Compound & Space group & System & Method & Remark & Result & measured \\
\hline
Sr2SCl2 & R-3m & - & HSE06+D3 & - & calculated electronic band gap 4.86 eV & - \\
Fe5Co4 & I4/mmm & - & r2SCAN, with independent particles & - & extinction coefficient κ of the film at a wavelength of 248 nm 2.52; real part of the film's complex refractive index at 248 nm 1.02 & - \\
BaHIS & P6$_3$mc & - & r2SCAN+rVV10 & - & bulk modulus K 20 GPa & - \\
β-B$_4$CuO$_7$ & - & - & Boltzmann equation in r2SCAN+U & without scattering by spins & κ$_{lat}$ anisotropy (most conductive over least conductive direction) at T = 300 K calculated with r2SCAN+U 1.49; smallest principal value of the r2SCAN+U lattice thermal conductivity tensor at 300 K 22.8 W m⁻¹ K⁻¹; Tr(κ$_{ph}$)/3 at 300 K from the phonon Boltzmann equation at the r2SCAN+U level 28.10 W m⁻¹ K⁻¹ & - \\
OZn$_2$Zr$_4$ & C2/m & - & r²SCAN & - & electrical resistivity at 300 K 84.5 μΩ-cm & - \\
Mg30CdZnO32 & P4/mmm & - & r2SCANh & - & static ε$_r$ 10.3 & - \\
scheelite-type BaWO4 & I41/a & - & r2SCAN0 & - & high-frequency dielectric constant 3.08; lowest Γ-point optical vibrational wavenumber 64 cm-1; highest zone-centre vibrational frequency including the LO shift 979 cm-1 & - \\
AlTa & Cmmm & (110) surface plane & r²SCAN & - & work function φ 3.78 eV & - \\
AgBSe$_2$ & Cc & - & HSE06 & - & calculated E$_g$^dir 2.49 eV; calculated band gap with SOC 2.45 eV & - \\
Ca$_2$ClN & R-3m & - & a fit to the RPA's screening (on r2SCAN's bands) & - & range-separation parameter μ 1.33 Å⁻¹ & - \\
MgO$_3$Sn$_2$ & Cmcm & (100) surface plane & r²SCAN & - & surface energy 0.09 J m⁻² & - \\
BaCu$_2$S$_4$Sn & P3$_1$21 & - & r2SCAN+rVV10 & - & lowest Γ-point optical vibrational wavenumber 44 cm-1; highest zone-centre vibrational frequency including the LO shift 372 cm-1; largest principal static dielectric constant 11.6 & - \\
Cd$_2$SSe & P3m1 & - & HSE06 & - & BTE-calculated a-axis lattice thermal conductivity κ$_L$ at T = 300 K at the HSE06 level 10.12 W m⁻¹ K⁻¹; bb component of the lattice thermal conductivity tensor at 300 K (BTE with HSE06 force constants) 10.12 W m⁻¹ K⁻¹; c-axis κ$_l$ at T = 300 K obtained by solving the BTE at the HSE06 level 10.34 W m⁻¹ K⁻¹; Λ at κ$_{cum}$/κ$_L$ = 0.5 (HSE06 phonon BTE, 300 K) 310.0 nm; mean lattice contribution to the thermal conductivity at 300 K with all elements monoisotopic (Boltzmann equation, HSE06) 10.44 W m⁻¹ K⁻¹; four-phonon scattering fraction for heat-carrying phonons at 300 K (BTE, HSE06) 33.0 % & - \\
Au$_2$BaSn$_2$ & P4/nmm & - & r2SCAN+rVV10 & - & intraband plasma frequency for a-axis polarisation 5.54 eV; plasma energy along the b direction 5.54 eV; intraband plasma frequency for c-axis polarisation 3.67 eV; maximum plasma frequency over all directions 5.54 eV & - \\
FHoSe & Pnma & (100) surface plane & r2SCAN+rVV10 & - & surface energy 0.74 J m⁻² & - \\
Sc$_5$Se$_4$Si & I4/m & - & linear response in r2SCAN & - & λ 0.34 & - \\
LiN$_3$Si$_2$ & Cmc2$_1$ & - & HSE06 & - & net magnetization 0.00 μ_B/atom & - \\
KPt$_2$S$_3$ & R-3m & gap: HSE06, wavelength: 1550, thickness: 500 & r²SCAN & - & calculated Kane energy parameter of the lowest vertical band-to-band transition 0.32 eV & - \\
Ge$_2$SeTe & P2$_1$/m & - & HSE06 with spin-orbit coupling & - & difference between the direct and fundamental band gaps (HSE06+SOC) 0.00 eV; E$_g$(HSE06) − E$_g$(HSE06+SOC) 0.01 eV & - \\
CoGa$_4$Sr & Pmma & - & r²SCAN & - & volumetric mass density 6.40 g/cm³; energy relative to competing phases 59 meV per atom; cohesive energy (E$_{coh}$) 3.33 eV atom⁻¹; DOS at E$_F$ 0.33 per eV per atom & - \\
BiNOU$_2$ & I-4m2 & - & r²SCAN & - & calculated electronic band gap 0.00 eV & - \\
chalcopyrite BCuSe$_2$ & - & - & r²SCAN & - & volumetric mass density 5.71 g/cm³; energy relative to competing phases 42 meV per atom; cohesive energy (E$_{coh}$) 3.97 eV atom⁻¹ & - \\
Al$_3$Ca$_3$NbO$_{14}$Si$_2$ & P321 & - & HSE06 & - & maximum directional lattice thermal conductivity κ$_{lat}$ at T = 300 K with the HSE06 hybrid functional 1.90 W m⁻¹ K⁻¹ & - \\
KGdS2 & R-3m & - & HSE06 & - & calculated electronic band gap 3.30 eV & KGdS2 (R-3m): band gap = 3.76 eV (doped, band edge in photoluminescence excitation) \\